How well do first-principles methods describe EuB6 (Pm-3m)?

C12: lab: 42 GPa (single crystal, 200 K, ultrasonic) | calculated: PBE0 9.2 GPa; rev-vdW-DF2 14.1 GPa; BEEF-vdW 10.6 GPa; LAK 8.2 GPa; vdW-DF-cx 12.4 GPa; RPBE 8.7 GPa; HSE06 9 GPa; B3LYP 10.8 GPa; optB86b-vdW 13.7 GPa; LDA 13.5 GPa; r²SCAN 9.4 GPa; HSEsol 9.4 GPa; PBE 11.4 GPa; PBEsol 12 GPa
Density: lab: 4.94 g/cm³ (300 K, pycnometric); 4.99 g/cm³ (cubic) | calculated: PBEsol 5.124 g/cm³; PBE 5.02 g/cm³; r²SCAN 5.03 g/cm³
Plasma energy: lab: 0.255 eV (single crystal, 20 K, optical reflectivity) | calculated: r²SCAN 1.69 eV